Computed values

DFT (r2SCAN) run on gamma-PtBi2 finished: volume = 26.8 Å³/atom [experiment: PtBi2 (Pa-3): volume 25.08 Å³/atom (diffraction)]
DFT (r2SCAN) run on orthorhombic VCr2B4(015) surface (Immm) finished: surface energy = 2.85 J/m2
r²SCAN+rVV10 run on clinopyroxene ZnSiO3 finished: computed band gap = 4.18 eV
DFT (r2SCAN) run on FeCo2Sn2 (Pmma) finished: volume = 15.4 Å³/atom
hybrid DFT (HSE06) run on triclinic Sr7W16SbO48 (P1) finished: density = 7.40 g/cm³, energy above competing phases = 104 meV/atom
DFT (r2SCAN) run on orthorhombic Sc6Pt5Ag(100) surface (Immm) finished: work function = 3.62 eV
the study of adsorption in HSE06+D4 (starting from r²SCAN's structures) run on α-Ta2C(0001) surface (P-3m1) finished: adsorption energy of O by HSE06+D4 = -2.77 eV
r²SCAN+U run on double perovskite Sr2NiUO6 finished: elongation of the equilibrium shape = 1.04, flatness of the equilibrium shape = 1.025, share of the equilibrium shape on its main form of face = 25 %, mean surface energy of the equilibrium shape = 1.06 J/m², formation energy of a 5 nm particle = -2.906 eV per atom, sphericity of the equilibrium shape = 0.94